formula, space group, functional, remark, result, experimental value
monoclinic NaSc2LiO4, "C2/m, #12", DFT-PBE, doubtful, hole eff. mass (directional harmonic avg.) 1.037 mₑ, -
π-Mg3FeAl9Si5, -, DFT-PBE, -, lattice parameter a 6.632 Å; lattice constant c 7.863 Å, "a = 6.64, c = 7.92 Å (diffraction)"